According to r²SCAN, the Sc7TiAs8(100) surface (space group No. 225) has a r²SCAN adsorption energy of H of 0.53 eV.

According to DD-r²SCANH with spin-orbit coupling, SrGeO3 (space group Pm-3m) has a theoretical E_gap of 3.01 eV. In experiments on it, the band gap is 2.8 eV (cubic perovskite).

At the r²SCAN+rVV10 level, Sc3ZrP4 (space group No. 221) shows an enthalpy of formation of -1.69 eV per atom.

At the r²SCANh level, CuMg23Mo7ReN32 (space group No. 1) shows a theoretical E_gap of 2.08 eV.

At the r²SCAN, with a core hole level, hafnon (hafnium silicate) (element: O) shows a mean O 1s core-level binding energy from core-hole calculations of 528.65 eV and a range of O 1s core-level binding energies across sites of 0.00 eV.

At the r²SCAN level, the Cs2GaAlTe4(130) surface (space group No. 5) shows a surface energy γ of 0.14 J/m^2.

According to r²SCAN+rVV10, InGa2O4F (space group No. 160) has an enthalpy of formation of -1.97 eV per atom.

At the r²SCAN+U level, Ag2NiO2 (space group R-3m) shows a G-modulus of 33 GPa and a Young modulus of 92 GPa.

At the r²SCAN level, TlLuZnS3 (space group No. 63) shows a V/N of 24.0 Å3/atom.

At the r²SCAN level, MgGa2GeN4 (space group No. 31) shows an enthalpy of formation of -0.69 eV per atom.

According to r²SCAN, PbAs2O6 (space group No. 15) has an enthalpy of formation of -1.32 eV per atom.

According to r²SCAN, Ba2BiSbO6 (space group R-3) has a density ρ of 7.41 g/cm3, an E_compound − E_competing phases of -42 meV per atom and a crystal binding energy relative to isolated atoms of 4.83 eV per atom.

According to r²SCAN, TiVGaC (space group No. 62) has a V/N of 12.6 Å3/atom.

According to r²SCAN+rVV10, Na2ScHf2As3S2 (space group No. 139) has an enthalpy of formation of -1.36 eV per atom.

At the r²SCAN level, Li4Zn27TeO32 (space group No. 81) shows a magnetization M of 0.00 μB/atom.

According to GGA-PBEsol, the Ac2RuRhGe2(001) surface (space group No. 115) has a surface energy γ of 0.45 J/m^2.

At the r²SCAN+rVV10 level, barium hexaboride (space group No. 221) shows a V/N of 11.1 Å3/atom. In experiments on it, the volume is 11.11 Å³/atom (diffraction).

At the vdW-DF-cx level, RbSi3BP4 (space group P21/m) shows a density ρ of 2.53 g/cm3 and an E_compound − E_competing phases of 47 meV per atom.

According to r²SCAN+rVV10, gamma-InSe (space group R3m) has a V/N of 29.5 Å3/atom.

At the r²SCAN level, ScPd7 (space group No. 65) shows a V/N of 15.3 Å3/atom.

According to r²SCAN, Hf3TaNi4AlSn3 (space group No. 111) has a density ρ of 10.27 g/cm3, an E_compound − E_competing phases of 67 meV per atom and a crystal binding energy relative to isolated atoms of 5.49 eV per atom.

According to r²SCAN+rVV10, Pd2Cd3 (space group No. 71) has a V/N of 17.4 Å3/atom.

At the r²SCAN level, BaMn3Co8Sn3Sb2 (space group P4/mmm) shows a V/N of 16.3 Å3/atom.

At the the study of doping limits (r²SCAN, against HSE06's band edges) level, ordered Ba0.75Sr0.25O (space group No. 166) shows a p-type Fermi-level pinning energy above the valence-band maximum of 0.40 eV and a depth of the n-type pinning level below the bottom of the conduction band of -0.57 eV.

According to r²SCAN+rVV10, Ag4Mg14InSbTe20 (space group No. 82) has a V/N of 33.3 Å3/atom.

At the r²SCANh level, ScAl2N3 (space group No. 164) shows a theoretical E_gap of 2.14 eV.

According to HSE, NiAs2O6 (space group No. 136) has a magnetization M of 0.00 μB/atom.

According to RPBE, the ordered MnGe0.25Si0.75(10-11) surface (space group No. 146) (slab: large) has a ΔE_C (RPBE) of 2.60 eV, a ΔE_O (RPBE) of -0.45 eV and a ΔE_C* − ΔE_O* (RPBE) of 3.05 eV.

According to r²SCAN, the LaTi6N9(11-22) surface (space group No. 162) has a surface energy γ of 1.22 J/m^2.

At the r²SCAN level, Ba2ZnO2F2 (space group Cmce) shows a density ρ of 5.92 g/cm3, an E_compound − E_competing phases of 66 meV per atom and a crystal binding energy relative to isolated atoms of 4.88 eV per atom.

At the r²SCAN level, Cd4Ta3SbO14 (space group No. 166) shows an enthalpy of formation of -2.27 eV per atom.

At the r²SCAN level, K5Li3BaMgNi2As4S4 (space group No. 2) shows an enthalpy of formation of -1.09 eV per atom.